Computed values

fluorite-type SrF2 by BEEF-vdW -> lattice constant a 5.923 Å; vs measured: a = 5.79 Å (fluorite)
Cs2SnI6 in Fm-3m by BEEF-vdW -> lattice constant a 12.196 Å; vs measured: a = 11.628 Å (cubic, powder, 298 K, XRD Rietveld refinement)
K2SiO3 in P2_1/c by revTPSS -> lattice constant a 6.303 Å, lattice constant b 13.015 Å, lattice constant c 15.794 Å, cell angle β 107.12 degrees
orthorhombic I in Cmce by optB88-vdW -> lattice constant a 7.402 Å, lattice constant b 4.581 Å, lattice constant c 9.733 Å; vs measured: a = 4.78, c = 9.77 Å (on the paper's own axes)